Within LAK, a neutral Y vacancy in YIn3N4 in Pm-3m (32-atom cell, from the pure elements) (remark: doubtful: it includes the strain energy of another functional's geometry) is found to have a defect formation enthalpy ΔH_f of 9.70 eV. Within DFT (r2SCAN), a Fe-for-Cu substitution (next to 3 Ca and 6 Mg) in intermetallic CaMgCu in P31m, no. 157 (substitution level 1/18) is found to have a N(E) within ~0.4 eV of E_F of 0.582 states/eV per atom, a spin polarisation near the Fermi level of -2.02 %, a M_tot per cell of 2.377 μ_B and a largest local magnetic moment (spin contribution) of 2.943 μ_B. In experiments on undoped InSe (P-6m2), the band gap is 1.31 eV (4 K, near-band-edge photoluminescence peak). A Zr-for-In substitution (site 1 of 2) in ε-InSe in P6̄m2, no. 187 (substitution level 1/16) was studied in HSE06+D3(BJ) (remark: doubtful: the moment doesn't fit the electron count, so bands are partly filled on this k-mesh), where its theoretical widest band gap in the vicinity of the Fermi level equals 0.826 eV, its theoretical highest occupied to lowest unoccupied eigenvalue gap equals 0.000 eV, its M_tot per cell equals 0.500 μ_B and its largest local magnetic moment (spin contribution) equals 0.274 μ_B. Within SCAN, the hafnium vanadium nitride Hf₂VN₂ in C2/m, no. 12 (remark: doubtful: it includes the strain energy of another functional's geometry) is found to have a formation energy of -1.56 eV atom⁻¹. the barium technetium oxide Ba₃TcO₆ in C2/m, no. 12 was studied in DFT (r2SCAN), where its minimum distance between any two atoms equals 1.909 angstrom. Within optB88-vdW, a (112̄0)-oriented surface of barium scandium sulfide BaSc₂S₃ in P3̄m1, no. 164 (t_film = 3.8 Å) is found to have a N(E) within ~0.2 eV of E_F of 0.726 states/eV per atom. A neutral missing In atom (site 2 of 7) in In₇P₂Sb₅ in P1, no. 1 (28-atom simulation cell) was studied in hybrid DFT (HSE06), where its theoretical highest occupied to lowest unoccupied eigenvalue gap equals 0.000 eV. A neutral missing Se atom in Ta₂InSe₂S₂ in Cm, no. 8 (35-atom simulation cell) was studied in DFT (r2SCAN), where its N(E) within ~0.4 eV of E_F equals 0.408 states/eV per atom. A free-standing 2D crystal of CaS₂O₆ in R3, no. 146 (2-layer slab) was studied in HSE06+D3, where its theoretical electronic band gap equals 7.38 eV. A (100)-oriented surface of CuCN₂ in Cmcm, no. 63 (t_film = 4.5 Å) was studied in DFT (PBEsol), where its specific surface energy equals 0.55 J m-2. Within DFT (r2SCAN), In2Al2PSb3 in Cm is found to have a theoretical electronic band gap of 0.60 eV. Within HISS, the barium antimonide BaSb₃ in C2/m, no. 12 is found to have a N(E) within ~0.4 eV of E_F of 0.071 states/eV per atom.